Calculations on Ta₅Cr₄Mo in P4/mmm with DFT-PBEsol yield a lowest Γ-point phonon frequency excluding acoustic modes (imaginary reported as negative) of 40.57 cm-1.
Calculations on AgCu₄CoSn₂ in Pmm2 (+2% (010) biaxial strain, out-of-plane dimension fixed) with optPBE-vdW (remark: doubtful) yield a magnetization M of 0.12 Bohr magnetons per atom.
With r²SCAN+D3(BJ), we obtain for europium oxybromide (EuOBr) in P4/nmm (+2.4% uniaxial deformation along [001]) a cell volume per atom of 20.9 Å³/atom. Measurements on unstrained EuOBr (P4/nmm) find a volume of 20.57 Å³/atom (diffraction).
With hybrid DFT (HSE06), we obtain for Y₂Co₅P₂ in P4/mmm ((001) biaxial strain, ε = +3%) an electronic DOS in a window of about ±0.2 eV centered on the Fermi energy of 0.210 states/eV per atom, a spin polarisation near the Fermi level of 19.74 % and a maximum spin magnetic moment on a single atom of 1.931 μ_B.
With DFT-PBEsol, we obtain for Li7SbO6 in R3 a formation energy from the elements of -1.88 eV atom⁻¹.
With DFT (r2SCAN), we obtain for VCo2Ga in Fm-3m a magnetization M of 0.50 Bohr magnetons per atom. When it is measured, the saturation moment per atom is 0.487 μB (L2_1).
With DFT (r2SCAN), we obtain for Zr4PbC2Se in P-6m2 a cell volume per atom of 17.6 Å³/atom.
With GAM, we obtain for CrPd6In in P4/mmm (+1.5% uniaxial strain along [100], other dimensions held) an electronic DOS in a window of about ±0.4 eV centered on the Fermi energy of 0.906 states/eV per atom and a maximum spin magnetic moment on a single atom of 3.319 μ_B.
Calculations on K4Cu2AsSb in Amm2 (-3% uniaxial strain along [100]) with DFT (r2SCAN) yield a conduction-band effective mass of 0.38 m_e.
Calculations on MgMnCo₂ in R3̄m with DFT-PBEsol (remark: doubtful) yield a cell volume per atom of 11.8 Å³/atom.
With HSE06+D3, we obtain for C18H10Cl2O2S2 in P21/c a theoretical direct gap Eg,dir of 1.956 eV.
With vdW-DF-C09, we obtain for MnFe₃Pt in I4mm a magnetization M of 2.11 Bohr magnetons per atom.